Calculated properties

hcp Cu (external pressure of 9 GPa) was studied in PBE (remark: without LO-TO splitting), where its highest Γ-point phonon frequency equals 281 cm-1. Within CHGNet 0.3.0 (machine-learned potential), wurtzite AlAs (remark: without LO-TO splitting) is found to have a highest Γ-point phonon frequency of 202 cm-1. In experiments on AlAs (zinc blende, F-43m), the highest zone-centre phonon is 363 cm⁻¹ (Raman).